compound, space group, system, functional, remark, volume [Å³/atom], experiment
cubic MoTi, "Fd-3m, no. 227", -, rev-vdW-DF2, -, 15.8, -
FeB-type TiSi, Pnma, -, GGA-PBEsol, -, 14.5, -
orthorhombic RuOCl2, "Immm, no. 71", -, r2SCAN+D3(BJ), -, 18.3, -
monoclinic SnHgTl2S4, "C2, no. 5", -, r²SCAN, -, 27.5, -
Y2Cr2C3, C2/m, +1% biaxial strain in the (001) plane, GGA-PBEsol, -, 13.2, -
rhombohedral Be3Mg4S6Se, "R3m, no. 160", -, r²SCAN, -, 19.4, -
rhombohedral CdCaC2O6, "R-3, no. 148", -, r²SCAN, -, 12.0, -
Ag2ZnCl4, Fmm2, -, GFN1-xTB (tight binding), -, 28.7, -
tetragonal SnBa4Cl10, "I4/m, no. 87", -, r²SCAN, -, 31.7, -
36H-carborundum, -, -1.5% equibiaxial strain in (0001), CHGNet 0.3.0 (machine-learned potential), -, 10.3, unstrained SiC (P3m1): volume = 10.33 Å³/atom (diffraction)
orthorhombic CoTeMoO6, "P21212, no. 18", -, r2SCAN+rVV10, not the ground state, 12.8, "volume = 13.04 Å³/atom (298 K, diffraction)"
Ti2W3Sn, Cmmm, -, PET-OMat-S (machine-learned potential), -, 16.8, -
triclinic C4H12Br6O4Ta2, "P-1, no. 2", -, vdW-DF2, -, 15.8, "volume = 14.38 Å³/atom (100 K, diffraction)"
orthorhombic PdPt4Fe5, "Pmmm, no. 47", under 12 GPa pressure, GGA-PBEsol, -, 12.7, -
orthorhombic Ti2SrO4, "Cmcm, no. 63", -, PET-OMat-S (machine-learned potential), -, 11.6, -
NiAu2, Cmcm, -, GGA-PBEsol, doubtful: it relaxed to a cell whose proportions differ from the given one's by over 8%, 14.8, -
monoclinic Al5Ga3As8, "Cm, no. 8", +1.5% axial strain in the [001] direction, PET-MAD-S 1.6+D3(BJ) (machine-learned potential), -, 22.7, -
orthorhombic Al3AgNiRh, "Amm2, no. 38", -, r²SCAN, -, 13.6, -
hexagonal ZnSrSi, "P-6m2, no. 187", -, r²SCAN, -, 24.0, -
tetragonal Ni3IrZr2Si4, "P-4m2, no. 115", +0.5% equibiaxial strain in (001), r²SCAN, -, 14.0, -
trigonal Al6N2P3As, "P3m1, no. 156", +2% equibiaxial strain in (0001), SCAN+rVV10, -, 17.5, -
cubic hydrogen bromide, "Fm-3m, no. 225", under 1.5 GPa pressure, r2SCAN+rVV10, -, 13.8, HBr (Cmc21) at ambient pressure: volume = 23.36 Å³/atom (diffraction)
monoclinic Cd3MgTeSe3, "Cm, no. 8", -, GGA-PBEsol, -, 29.2, -
rhombohedral HfZnO3, "R-3c, no. 167", -, MACE-MPA-0 (machine-learned potential), -, 12.1, -
NaIn4I5, R-3m, +2.4% biaxial strain in the (0001) plane, PET-OMat-S (machine-learned potential), -, 42.7, -
tetragonal Al2MnV, "P4/mmm, no. 123", -, DFT-LDA, -, 12.9, -
tetragonal FeMoTi6, "I4/mmm, no. 139", +1.5% axial strain in the [001] direction, EAM (force field), -, 16.5, -
Ta3ReS8, P-6m2, -, rev-vdW-DF2, -, 19.0, -
simple hexagonal elemental tin, -, -, HSE, -, 27.3, "Sn (I41/amd): volume = 27.06 Å³/atom (298 K, diffraction)"
rhombohedral InNa3Cl6, "R3, no. 146", under 3 GPa pressure, GGA-PBEsol, -, 22.5, -
orthorhombic Hg5STe4, "Imm2, no. 44", +3% equibiaxial strain in (010), Stillinger-Weber (force field), -, 32.6, -
orthorhombic TiSe5, "Cmcm, no. 63", -1.2% equibiaxial strain in (010), r2SCAN+D3(BJ), -, 23.7, -